Calculated properties

With DFT (LDA), we obtain for VCo3 [#221] (under biaxial strain of +2.4% in the (001) plane) a theoretical band gap of 0.00 eV. Calculations on Ir2CoPdSi2 [#156] (under biaxial strain of -1% in the (0001) plane) with HSEsol yield a density of states within about 0.4 eV of the Fermi level of 0.284 states/eV per atom, a spin polarisation near the Fermi level of -10.13 % and a largest spin moment on one atom of 2.143 μB. With MS-B86bl, we obtain for Fe4IrGa5 [#123] (in the Fe4IrAl5 lattice) a magnetic moment of 0.24 μB/atom. With DFT (LDA), we obtain for VNi2Si3 [Fmmm] a magnetic moment of 0.05 μB/atom. With DFT (r2SCAN), we obtain for Mg2Ta2O7 [#12] (uniaxial strain ∥ [100]: -1.5%, transverse dimensions constant) an electron effective mass of 1.75 m_e. Calculations on K3Na2AuO2Te [#115] (under biaxial strain of -1% in the (001) plane) with RS-DDH+SOC yield a theoretical smallest direct gap of 3.799 eV. With PET-OMAD-S (machine-learned potential), we obtain for CsBe4As3 [#123] a formation energy of -0.27 eV/atom. Calculations on InCuFe2S4 [#121] (under biaxial strain of -0.75% in the (001) plane) with DFT-PBEsol yield a strain normal to the (001) plane of 1.145 %. With DFT (LDA), we obtain for TaNb2 [Cmmm] a theoretical band gap of 0.00 eV. In the lab, USbSe (P4/nmm) shows a volume of 25.20 Å³/atom (diffraction). With DFT-PBEsol, we obtain for USbSe [#129] a volume of 23.6 Å³/atom. With hybrid DFT (HSE06), we obtain for Ta2Re2S3Te5 [P3m1] (remark: doubtful: it includes the strain energy of another functional's geometry) a formation energy of -0.28 eV/atom. With DFT-PBEsol, we obtain for B6NP4As [P3m1] (at 5 GPa) (remark: doubtful: the gap is so narrow that the bands may be inverted) a hole mass (harmonic mean over directions) of 0.343 m_e. With HSE06+D3(BJ), we obtain for C14H8Se2 [#14] (under biaxial strain of +2% in the (100) plane) a theoretical band gap of 3.18 eV. With DFT (LDA), we obtain for CeRu2Sb2 [#139] a magnetic moment of 0.14 μB/atom. With DFT (r2SCAN), we obtain for MnIr2Ga4 [R-3m] a bulk modulus of 164 GPa. With hybrid DFT (HSE06), we obtain for IrRhSi2 [P21/m] (+1% biaxial strain in the (010) plane) a theoretical band gap of 0.00 eV. With AM05, we obtain for La4Ag2PbGa [#166] a density of states within about 0.2 eV of the Fermi level of 0.992 states/eV per atom. Calculations on Sr2NiO2ClI [I4mm] with DFT-PBEsol yield a theoretical band gap of 0.00 eV. With DFT (r2SCAN), we obtain for PdCuIn [P-6m2] a theoretical band gap of 0.00 eV. With DFT (LDA), we obtain for Hf2Pd3Ag [#99] (remark: doubtful: it includes the strain energy of another functional's geometry) a formation energy of -0.70 eV/atom. Calculations on D019 Fe3Ga [P63/mmc] (+1% uniaxial strain along [0001]) with DFT-PBEsol yield a magnetic moment of 1.61 μB/atom. Calculations on HfRuGe [Ima2] with PET-OMat-S (machine-learned potential) yield a volume of 16.4 Å³/atom. As measured, Ba2BiTaO6 (R-3) has a band gap of 3.2 eV (film, 40 nm, optical absorption). With WC, we obtain for Ba2BiTaO6 [#148] (sheared by +3.6% between the [1-100] and [0001] axes) a theoretical smallest direct gap of 2.470 eV. Calculations on LiNa2VSe4 [#121] with PET-OMat-S+D3(BJ) (machine-learned potential) yield a formation energy of -0.83 eV/atom.